PbClI (P3m1) by rVV10 => volume 36 Å³/atom
KCa2TaO5 (Immm) by MACE-MPA-0 (machine-learned potential) => volume 15 Å³/atom
Hf3Si2 (P4/mbm), +0.5% isotropic strain within the (001) plane by PET-OMat-S (machine-learned potential) => lowest optical phonon at the zone centre (negative if imaginary) 98.07 cm⁻¹
SrRuSi3 (I4mm) by AM05 => volume 18 Å³/atom
YHf2N3 (P-3m1), under uniaxial strain of +2% in the [0001] direction by HSE06 => volume 12 Å³/atom
CdHgTe2 (R3m) by PBEsol (remark: doubtful) => mean lattice thermal conductivity at 300 K 2.077 W/(m K), lattice thermal conductivity along the c axis at 300 K 2.034 W/(m K), mean lattice thermal conductivity at 300 K with a single isotope of each element 2.089 W/(m K)
La2SH4 (R-3m) by LDA => volume 14 Å³/atom
Sr2C3 (Pnnm) by PBEsol+D3(BJ) => formation energy 0.0 eV/atom
epsilon-In2S3, -0.5% isotropic strain within the (10-10) plane by HSE06 (remark: without LO-TO splitting) => highest zone-center phonon frequency 346 cm-1; vs experiment: unstrained In2S3 (beta, I41/amd): highest zone-centre phonon 368 cm⁻¹ (300 K, Raman)
PbSnS3 (C2/m) by GLLB-SC => calculated smallest direct gap 1.643 eV; vs experiment: PbSnS3 (orthorhombic, Pnma): band gap 1.05 eV
In3Al2NP4 (Imm2) by GFN1-xTB (tight binding) => lowest optical phonon at the zone centre (negative if imaginary) 49.80 cm⁻¹
ZnAl2Se4 (I-42m) by r²SCAN => energy relative to the P-42m structure -0.81 meV/atom
orthorhombic CsPbBr3, under uniaxial strain of +0.8% in the [010] direction by PBEsol (remark: without LO-TO splitting) => highest zone-center phonon frequency 145 cm-1
AgGaGe5 (P4/mmm) by LAK => volume 21 Å³/atom
Hg3STe2 (Imm2) by r²SCAN => density 7.667 g/cm³, mean distance to the nearest neighbour 2.662 Å, lattice constant a 4.508 Å, lattice constant b 13.54 Å, lattice constant c 6.308 Å, mean distance from the Hg site to its 4 nearest neighbours 2.758 Å
CaZnBr2 (R-3m) by r²SCAN => calculated smallest direct gap 3.071 eV
ZrSc7Bi4 (I-42m) by r²SCAN => volume 24 Å³/atom
Ba2Cu3Ga (Pmm2) by r²SCAN => volume 25 Å³/atom
MgZr6Al (P4/mmm) by PBEsol => bulk modulus 95 GPa
Mg3Cu3S4Te2 (P3m1) by PET-OMat-S (machine-learned potential) (remark: without LO-TO splitting) => highest zone-center phonon frequency 386 cm-1
BeCdZn2Te4 (R3m) by r²SCAN => static dielectric constant 10
V3TaRu2 (P4/mmm) by PBEsol => volume 14 Å³/atom
Ni5Pb (R32), at the lattice parameters of Pd5Pb by PBEsol => lowest optical phonon at the zone centre (negative if imaginary) -51.55 cm⁻¹
MgSr2Zn (P4/mmm) by r²SCAN => volume 33 Å³/atom
AlGeP (P3m1) by SCAN+rVV10 => mean electron effective mass 0.35 m_e
NaLiSn2Br6 (R3), at the lattice parameters of NaLiSn2Cl6 by r²SCAN => calculated smallest direct gap 3.020 eV
InAl2P2As (P3m1), +1.5% isotropic strain within the (10-10) plane by PBEsol (remark: without LO-TO splitting) => highest zone-center phonon frequency 405 cm-1
TiSnPtS6 (P3m1), under +5.4% shear between [1-100] and [11-20] by optB88-vdW (remark: doubtful: the cells may differ in a second way, such as a distortion that only some of them made, so their differences needn't come from the stated change) => energy relative to the unstrained cell 10.01 meV/atom
La4Pt4Bi3Sb (Imm2) by r²SCAN-L (remark: doubtful: it includes the strain energy of another functional's geometry) => formation energy -1.1 eV/atom
La6Al2O (Fm-3m), under uniaxial strain of -0.75% in the [110] direction by HSE06 => volume 29 Å³/atom
Sr3PBr3 (Pm-3m) by r²SCAN => density 3.715 g/cm³, mean distance to the nearest neighbour 3.101 Å, lattice constant a 6.201 Å, mean distance from the P site to its 6 nearest neighbours 3.101 Å
V4GeTe8 (F-43m) by LDA => density of states within about 0.4 eV of the Fermi level 0.660 states/eV per atom, spin polarisation near the Fermi level -8.85 %, largest spin moment on one atom 1.000 μB